## Mg2GaB3 (space group P3m1), no spin
r²SCAN results
enthalpy of formation: -0.13 eV/atom

## CsPbBr3 (space group P4/mbm)
r²SCAN+rVV10 results
enthalpy of formation: -1.47 eV/atom

## A-type thulium oxyorthosilicate, (100) surface
the study of adsorption in HSE06+D4 (starting from r²SCAN's structures) results
adsorption energy E_ads of OH calculated using HSE06 with the D4 dispersion correction: 1.94 eV

## 2H-barium manganite (space group P6_3/mmc)
r²SCAN+U results
average volume per atom: 13.7 Å3/atom
experiment: volume = 13.54 Å³/atom (diffraction)